Calculated properties

PBEsol predicts that BaCaZr2O6 (space group I-42m) has an enthalpy of formation of -3.36 eV/atom.

PBE+D3(BJ) predicts that VAsH (space group P3m1) has a crystal density of 5.587 g/cc, a mean nearest-neighbor separation of 2.075 Å, a unit cell dimension a of 2.802 Å, a unit-cell parameter c of 16.64 Å and an average distance from the H site to its 3 nearest neighbors of 1.824 Å.

PBEsol gives PtAg2H2 (space group Immm) (ε_[010] = -0.75%, uniaxial) a maximum distance from Pt to its first-shell neighbors of 1.682 Å and a mean lateral strain ε_lat of 0.273 %.

PET-OMAD-S (machine-learned potential) gives InAlPAs (space group P3m1) (biaxial ε∥ = -0.8%, (0001) plane) (remark: without LO-TO splitting) a highest Γ-point phonon frequency of 388 cm-1.

PBE predicts that Al3AsSb2 (space group P3m1) has an enthalpy of formation of -0.23 eV/atom.

r2SCAN gives Mg6CuSb (space group Amm2) a density of states within about 0.2 eV of the Fermi energy of 0.267 states/eV per atom.

When Pd (Fm-3m) is measured, the C44 is 71.7 GPa (fcc, 298 K), the Poisson's ratio is 0.39 (polycrystal, 295 K), the longitudinal speed of sound is 4.57 km/s (ultrasonic), the transverse speed of sound is 1900 m/s, or 1.9 km/s (fcc) and the Debye temperature is 283 K (fcc, 0 K, calorimetric). PBEsol predicts that fcc palladium has an elastic stiffness constant C44 of 79.54 GPa, a ν (Hill average) of 0.377, a polycrystalline P-wave velocity of 4.801 km/s, an isotropic aggregate VS of 2.131 km/s and a Debye temperature from elastic constants of 292.9 K.

PBE predicts that a sheet of SnGeSe4 has an EA of 5.55 eV.

PBEsol predicts that InBNSb (space group R3m) (ε_[11-20] = +1.5%, uniaxial) has a mean lateral strain ε_lat of -0.355 %.

In experiments on Al0.2Ga0.8As (alloy, F-43m), the band gap is 1.7 eV (film, host layers of quantum well solar cell). HSE06@PBE gives Ga4AlAs5 (space group Imm2) (ε_[100] = -2.25%, uniaxial) a calculated lowest direct band-gap energy E_dir of 1.412 eV.

r2SCAN predicts that Zn5SSe2Te2 (space group Imm2) (ε_[100] = -0.8%, uniaxial) has an electron band mass of 0.14 m0.

LAK gives Sr2OBr2 (space group Cmmm) (using the Sr2OCl2 cell parameters) a hole conductivity effective mass (directional harmonic mean) of 1.456 m0.